DFT results

rock-salt magnesium monosulfide [Fm-3m, #225]
functional: PET-OMAD-S (machine-learned potential)
remark: without LO-TO splitting
top zone-centre optical mode: 250 cm⁻¹
expt.: highest zone-centre phonon 240 cm⁻¹ (infrared spectroscopy)

GaAgPtRu [F-43m, #216]
functional: PET-OMAD-S (machine-learned potential)
G_VRH: 47.12 GPa
Young's modulus (Voigt–Reuss–Hill average): 130.9 GPa
elastic tensor component C11: 232.7 GPa
elastic tensor component C12: 180.3 GPa
elastic tensor component C44: 69.81 GPa
isotropic Poisson ratio (VRH): 0.390

Ru2PtNi [P-6m2]
functional: GGA-PBEsol
average volume per atom: 13.2 Å3/atom

HfSiC2 [R3m]
functional: GGA-PBEsol
average volume per atom: 13.0 Å3/atom